At the DFT-PBEsol level, KLaHfTiO6 (F-43m) shows a density of 6.519 g/cm^3, an average nearest-neighbor distance of 2.130 Å, a lattice parameter a of 7.989 Å and an average of the 6 shortest interatomic distances from the Ti site of 1.943 Å.
At the DFT-PBE level, hexagonal niobium(III) nitride (NbN) (P6_3mc) shows a density of 6.751 g/cm^3, an average nearest-neighbor distance of 1.978 Å, a lattice parameter a of 3.183 Å, a lattice constant c of 5.995 Å and a min. NN distance for Nb of 1.978 Å. As measured, NbN (NaCl type, Fm-3m) has a density of 8.4 g/cm³.
According to DFT-PBEsol, TcO2 (Fm-3m) has a density of 7.794 g/cm^3, an average nearest-neighbor distance of 2.079 Å, a lattice parameter a of 4.802 Å and a min. NN distance for Tc of 2.079 Å. When TcO2 (P21/c) is measured, the density is 6.9 g/cm³.
At the DFT-PBE level, tetragonal PbRu2SnO6 (P4/mmm) shows a density of 8.241 g/cm^3, an average nearest-neighbor distance of 2.148 Å, a lattice parameter a of 3.976 Å, a lattice constant c of 7.952 Å and an average of the 6 shortest interatomic distances from the Ru site of 1.988 Å.
At the DFT-r2SCAN level, orthorhombic Ni3Cu3Sb2 (Pmm2) shows a density of 9.471 g/cm^3, an average nearest-neighbor distance of 2.594 Å, a lattice parameter a of 4.238 Å, a b-axis lattice constant of 5.406 Å, a lattice constant c of 4.670 Å and an average of the 12 shortest interatomic distances from the Sb site of 2.677 Å.
At the DFT-PBE level, hexagonal RhPb (P6_3/mmc) shows a density of 12.11 g/cm^3, an average nearest-neighbor distance of 2.782 Å, a lattice parameter a of 4.104 Å, a lattice constant c of 5.829 Å and an average of the 6 shortest interatomic distances from the Pb site of 2.782 Å.
At the DFT-PBE level, cubic KLaTi2O6 (Fm-3m) shows a density of 5.052 g/cm^3, an average nearest-neighbor distance of 2.129 Å, a lattice parameter a of 7.863 Å and an average of the 6 shortest interatomic distances from the Ti site of 1.966 Å.
According to DFT-PBEsol, tetragonal VTaO4 (I-4m2) (opposite spins on successive (001) layers) has a density of 6.780 g/cm^3 and an average nearest-neighbor distance of 1.975 Å.
At the DFT-PBEsol level, cubic TaMoW2 (F-43m) shows a density of 16.72 g/cm^3, an average nearest-neighbor distance of 2.750 Å, a lattice parameter a of 6.350 Å and an average of the 8 shortest interatomic distances from the Mo site of 2.750 Å.
According to DFT-PBE, tetragonal ordered MgTe0.5S0.5 (P4/mmm) has a density of 3.841 g/cm^3, an average nearest-neighbor distance of 2.808 Å, a lattice parameter a of 4.004 Å, a lattice constant c of 5.617 Å and an average of the 6 shortest interatomic distances from the Mg site of 2.824 Å.
At the DFT-PBEsol level, Na2NiO2 (Immm) shows a density of 3.726 g/cm^3, an average nearest-neighbor distance of 2.051 Å, a lattice parameter a of 2.835 Å, a b-axis lattice constant of 4.565 Å, a lattice constant c of 9.414 Å and a min. NN distance for Ni of 1.876 Å.
At the rev-vdW-DF2 level, trigonal WReSe3Te (P3m1) shows a density of 9.275 g/cm^3, an average nearest-neighbor distance of 2.570 Å, a lattice parameter a of 3.416 Å, a lattice constant c of 13.02 Å and an average of the 6 shortest interatomic distances from the Re site of 2.524 Å.
At the DFT-PBEsol level, Heusler TiAlRu2 shows a density of 8.416 g/cm^3, an average nearest-neighbor distance of 2.609 Å, a lattice parameter a of 6.024 Å and an average of the 8 shortest interatomic distances from the Al site of 2.609 Å.
According to DFT-PBE, trigonal Be2Hg3Zn3S8 (P3m1) has a density of 5.295 g/cm^3, an average nearest-neighbor distance of 2.315 Å, a lattice parameter a of 3.858 Å, a lattice constant c of 26.09 Å and an average of the 4 shortest interatomic distances from the Be site of 2.254 Å.
At the DFT-r2SCAN level, zinc-blende cadmium(II) telluride (F-43m) (uniaxial strain ∥ [001]: -0.5%) shows a density of 5.657 g/cm^3, an average nearest-neighbor distance of 2.839 Å, a smallest first-neighbour distance of cadmium of 2.839 Å, a longest Cd–neighbour distance in the first coordination sphere of 2.839 Å and a mean lateral strain ε_lat of 0.202 %. Measurements on unstrained CdTe (cubic, F-43m) find a density of 5.87 g/cm³ (300 K).
According to DFT-r2SCAN, trigonal In2GaP2Bi (P3m1) has a density of 5.715 g/cm^3, an average nearest-neighbor distance of 2.520 Å, a lattice parameter a of 4.273 Å, a lattice constant c of 10.48 Å and an average of the 4 shortest interatomic distances from the Bi site of 2.731 Å.
At the DFT-PBE level, tetragonal EuSrO2 (P4/mmm) shows a density of 6.669 g/cm^3 and an average nearest-neighbor distance of 2.564 Å.
According to DFT-PBEsol, orthorhombic AgLi3Se2 (Cmme) has a density of 3.175 g/cm^3, an average nearest-neighbor distance of 2.399 Å, a lattice parameter a of 7.781 Å, a b-axis lattice constant of 9.202 Å, a lattice constant c of 8.375 Å and an average of the 2 shortest interatomic distances from the Ag site of 2.436 Å.
According to DFT-r2SCAN, monoclinic ordered Si2.5Ge0.5P4 (Cc) has a density of 2.646 g/cm^3, an average nearest-neighbor distance of 2.235 Å, a lattice parameter a of 9.703 Å, a b-axis lattice constant of 16.84 Å, a lattice constant c of 7.078 Å and a conventional unit-cell parameter β of 90.46 °.
At the DFT (LDA) level, Rb2Zn3N2Te (P6/mmm) shows a density of 4.227 g/cm^3, an average nearest-neighbor distance of 2.337 Å, a lattice parameter a of 6.199 Å, a lattice constant c of 6.169 Å and an average of the 14 shortest interatomic distances from the Rb site of 3.503 Å.
At the DFT-r2SCAN level, tetragonal Ba2ScNbO6 (P4/mmm) shows a density of 6.001 g/cm^3, an average nearest-neighbor distance of 2.173 Å, a lattice parameter a of 4.116 Å, a lattice constant c of 8.305 Å and an average of the 12 shortest interatomic distances from the Ba site of 2.926 Å.
At the DFT-PBEsol level, tetragonal hafnium(IV) silicate (HfSiO4) (P-42_1m) shows a density of 7.482 g/cm^3, an average nearest-neighbor distance of 1.834 Å, a lattice parameter a of 4.489 Å, a lattice constant c of 5.959 Å and an average of the 6 shortest interatomic distances from the Si site of 1.826 Å. When HfSiO4 (hafnon, zircon type, I41/amd) is measured, the density is 6.976 g/cm³ (from X-ray cell).
According to DFT-PBE, L21 AuAgZn2 has a density of 11.29 g/cm^3, an average nearest-neighbor distance of 2.750 Å, a lattice parameter a of 6.351 Å and an average of the 8 shortest interatomic distances from the Ag site of 2.750 Å. Experiment gives it a = 6.296 Å (diffraction).
According to DFT-PBEsol, rhombohedral AlLaO3 (R-3c) has a density of 6.583 g/cm^3, an average nearest-neighbor distance of 2.016 Å, a lattice parameter a of 5.353 Å, a lattice constant c of 13.05 Å and an average of the 6 shortest interatomic distances from the La site of 2.578 Å. As measured, it has a density of 6.532 g/cm³ (perovskite, from unit-cell volume) and a = 3.792 Å (pseudocubic, 298 K, pseudocubic cell).